Calculated properties

## hexagonal zinc selenide, uniaxial [1-100] strain of +1%
DFT (r2SCAN) results
calculated bandgap: 1.9 eV
observed: unstrained ZnSe (wurtzite, P63mc): band gap = 2.8 eV (0 K, direct)

## MnSi2 (manganese disilicide) (space group P4/mmm)
rVV10 results
electronic DOS in a window of about ±0.2 eV centered on the Fermi energy: 0.723 states/eV per atom
Fermi velocity averaged over the Fermi surface: 2.274 10⁵ m/s
degree of spin polarisation around E_F: -44.37 %
maximum spin magnetic moment on a single atom: 0.450 μB

## Li4Br2IClF4 (space group Amm2)
DFT-PBEsol results
lowest zone-center optical phonon frequency (negative if imaginary): -209.6 cm-1

## CaBe2PAs (space group I4mm), fixed SrBe2PAs cell
MN12-SX results
calculated bandgap: 1.4 eV

## K2NaSbO4 (space group I-4)
RPA@r²SCAN results
formation enthalpy: -1.8 eV/atom

## CdZn2SeTe2 (space group P2), +1.2% uniaxial strain along [010]
hybrid DFT (HSE06) results
mean atomic volume: 26 Å3/atom

## MgSiO3 (space group R32), at 2 GPa
GW (G0W0@r²SCAN) results
calculated smallest valence-to-conduction band gap at the same k-point: 8.649 eV
observed: MgSiO3 (enstatite, Pbca) at ambient pressure: band gap = 8.8 eV (300 K, normal-incidence specular reflectance)

## Ta2V2CN (space group P3m1), fixed Ta2Nb2CN cell
r²SCAN+SOC results
electronic DOS in a window of about ±0.2 eV centered on the Fermi energy: 0.547 states/eV per atom

## In3AsS3 (space group Cm), uniaxial [001] strain of +3%
MACE-MPA-0+D3(BJ) (machine-learned potential) results
remark: without LO-TO splitting
ω_max(Γ): 328 cm-1

## In4Al2NSb2As3 (space group Pm)
DFT-PBEsol results
Hill shear modulus: 25.79 GPa
Hill-averaged Young's modulus: 67.52 GPa
Γ-point frequency of the computational cell's topmost phonon branch: 485.3 cm-1
energy relative to the composition-weighted average of In4Al2NSb5 and In4Al2NAs5 in their Pm forms: 16.70 meV per atom
polycrystalline Poisson's ratio ν (Hill average): 0.309
Vickers hardness (empirical model): 3.894 GPa

## CsLiSnBr4Cl2 (space group C2)
MACE-MPA-0+D3(BJ) (machine-learned potential) results
formation enthalpy: -1.5 eV/atom

## B5Bi2As2Sb (space group R3m), -1% equibiaxial strain in (0001)
DFT (r2SCAN) results
ΔE vs. the undeformed cell: 2.904 meV per atom
average of the two in-plane principal stresses (tension taken as positive): -2.747 GPa

## Ag7P (space group Fm-3m)
DFT (r2SCAN) results
density: 9.524 g/cm3
average distance from each atom to its closest neighbor: 2.894 Å
lattice constant a: 8.184 Å
average Ag-site bond length (12 nearest neighbors): 2.894 Å

## VPd3 (space group Pm-3m), uniaxial [111] strain of +0.75%
DFT (r2SCAN) results
remark: not the ground state
electronic DOS in a window of about ±0.2 eV centered on the Fermi energy: 0.872 states/eV per atom
Fermi velocity averaged over the Fermi surface: 2.928 10⁵ m/s
degree of spin polarisation around E_F: 60.37 %
maximum spin magnetic moment on a single atom: 1.707 μB
ΔE vs. the undeformed cell: 0.788 meV per atom
uniaxial stress σ (positive in tension): 2.112 GPa

## Rb2Mg2PSb (space group P4mm)
evGW0@PBEsol results
calculated bandgap: 2.0 eV

## Sr2ZnO3 (space group Immm)
DFT-PBEsol results
lowest zone-center optical phonon frequency (negative if imaginary): -88.80 cm-1

## Ba2ZrGeO6 (space group Fm-3m)
DFT (r2SCAN) results
mean atomic volume: 13 Å3/atom

## 33R-silicon carbide, -1.5% equibiaxial strain in (0001)
DFT (r2SCAN) results
lattice constant a: 3.032 Å
unit-cell parameter c: 83.32 Å
density: 3.312 g/cm3
average distance from each atom to its closest neighbor: 1.863 Å
shortest C nearest-neighbour distance: 1.863 Å
maximum first-shell bond length around carbon: 1.890 Å
observed: unstrained SiC (33R, R3m): a = 3.073, c = 82.96 Å; unstrained SiC (α (hexagonal), P63mc): density = 3.211 g/cm³

## pyrite-type ruthenium disulfide, 6 GPa
PET-OMAD-S (machine-learned potential) results
mean atomic volume: 14 Å3/atom
observed: RuS2 (Pa-3) at ambient pressure: volume = 14.72 Å³/atom (diffraction)

## Lu3ScS4F4 (space group I4mm)
DFT-PBEsol results
bulk modulus: 122 GPa

## Cs3NaMoWO8 (space group P3m1), +0.5% biaxial strain in the (0001) plane
RS-DDH results
calculated bandgap: 7.9 eV

## KIrS2 (space group P6_3/mmc)
PET-OMAD-S (machine-learned potential) results
Hill shear modulus: 37.20 GPa
Hill-averaged Young's modulus: 95.09 GPa
elastic stiffness coefficient c11: 161.7 GPa
elastic stiffness coefficient c12: 66.18 GPa
elastic stiffness coefficient c13: 44.53 GPa
elastic stiffness coefficient c33: 72.26 GPa

## TlHI2 (space group C2/c)
DFT (LDA) results
lowest zone-center optical phonon frequency (negative if imaginary): 11.39 cm-1

## RbMoTeO6 (space group P312), uniaxial [0001] strain of +0.5%
DFT (LDA) results
electronic DOS in a window of about ±0.2 eV centered on the Fermi energy: 0.215 states/eV per atom

## InGa3As2Sb2 (space group R3m)
BEEF-vdW results
remark: doubtful: it includes the strain energy of another functional's geometry
formation enthalpy: -0.2 eV/atom

## Cu5SbTe2 (space group I4/mmm)
rVV10 results
elastic stiffness coefficient c33: 53.88 GPa
elastic stiffness coefficient c44: 17.85 GPa
polycrystalline Poisson's ratio ν (Hill average): 0.327

## Cd6TeS4Se (space group Cm)
SevenNet-0 (machine-learned potential) results
mean atomic volume: 28 Å3/atom

## Pb2AlTaO6 (space group Fm-3m)
DFT (LDA) results
mean atomic volume: 12 Å3/atom

## Bi3SbO2Se4 (space group Cm)
DFT (r2SCAN) results
mean nearest-neighbour (NN) separation for bismuth: 2.298 Å
mean nearest-neighbour (NN) separation for antimony: 2.002 Å

## Ti6N (space group P-31m), +1.5% equibiaxial strain in (0001)
DFT (r2SCAN) results
calculated bandgap: 0.0 eV

## TiNbNi (space group Fmmm)
hybrid DFT (HSE06) results
remark: doubtful: it includes the strain energy of another functional's geometry
formation enthalpy: -0.2 eV/atom

## BaTa2As2O11 (space group R-3m), +2.4% biaxial strain in the (11-20) plane
SG4 results
mean high-frequency relative permittivity: 3.829
mean long-wavelength refractive index: 1.957